## Al1 Cu1 [P$\bar{6}$m2]
PET-OMat-S (machine-learned potential) results
mean atomic volume: 13.5 A^3/atom
lab value: Al1 Cu1 (C2/m): volume = 14.03 Å³/atom (diffraction)

## As2 Cl2 Nb1 Sb1 [P3m1]
r2SCAN+rVV10 results
DOS within ~0.2 eV of E$_{F}$: 0.651 states/eV per atom

## Cd1 Fe1 Mg2 O4 [P4/mmm], at 10 GPa
SevenNet-l3i5 (machine-learned potential) results
mean atomic volume: 11.2 A^3/atom

## B1 Sc3 Sn1 [Pm$\bar{3}$m], -1% uniaxial strain along [111]
PET-OMat-S (machine-learned potential) results
mean atomic volume: 20.1 A^3/atom
lab value: unstrained B1 Sc3 Sn1 (Pm-3m): volume = 19.10 Å³/atom (diffraction)

## C4 Mo3 W1 [Imm2], +4.5% shear strain between [001] and [010]
PET-MAD-S 1.6 (machine-learned potential) results
elastic strain energy: 10.02 meV atom⁻¹
shear stress σ$_{s}$: 7.455 GPa

## Al1 In1 N2 [P3m1]
AM05 results
remark: doubtful
⟨ε$_{∞}$⟩: 6.497
directionally averaged long-wavelength refractive index: 2.549

## Ge2 O6 Sn1 [C222]
GGA-PBE results
conduction-band effective mass: 0.38 m0

## O3 Sc2 [R$\bar{3}$]
GGA-PBE results
mean atomic volume: 12.6 A^3/atom
lab value: O3 Sc2 (Ia-3): volume = 11.96 Å³/atom (diffraction)

## Ga3 In1 Sb4 [P3m1], -1.5% biaxial strain in the (0001) plane
GGA-PBE results
mean atomic volume: 31.2 A^3/atom

## Br1 Tl1 [F$\bar{4}$3m]
GGA-PBE results
⟨ε$_{∞}$⟩: 3.114
directionally averaged long-wavelength refractive index: 1.765
optical anisotropy Δn (n$_{e}$ − n$_{o}$): 0.000
lab value: Br1 Tl1 (CsCl type, Pm-3m): refractive index = 2.384 (at 650 nm); Br1 Tl1 (Pm-3m): electronic permittivity = 5.4 (table mostly at 300 K)

## Bi1 Fe1 O3 [R3m], on the lattice of BiRuO3
GGA-PBE results
theoretical energy band gap: 0.00 eV

## Sb1 Te2 Tl1 [P4/mmm]
PET-OMat-S (machine-learned potential) results
mean atomic volume: 31.0 A^3/atom
lab value: Sb1 Te2 Tl1 (R-3m): volume = 32.93 Å³/atom (diffraction)

## Al1 Cl6 Cs2 Na1 [Fm$\bar{3}$m]
GGA-PBEsol results
compression modulus: 24 GPa

## P1 Pd1 Te1 [Cm], -1% uniaxial strain along [100]
LDA results
unit-cell edge length a: 6.838 Å
lattice parameter b: 3.646 Å
length of lattice vector c: 4.622 Å
density ρ: 7.653 g/cm³
average nearest-neighbor distance: 2.458 Å
shortest Te–neighbor distance in the first coordination shell: 2.627 Å

## 8H-ZnS, +0.8% biaxial strain in the (0001) plane
LDA results
conduction-band effective mass: 0.16 m0
lab value: unstrained ZnS (phase not stated): electron mass = 0.27 m_e

## C2 N3 Nb4 Ti1 [P$\bar{6}$m2]
rSCAN results
DOS within ~0.2 eV of E$_{F}$: 0.477 states/eV per atom
spin polarization around the Fermi energy: 13.67 %
maximum local spin moment: 0.148 Bohr magnetons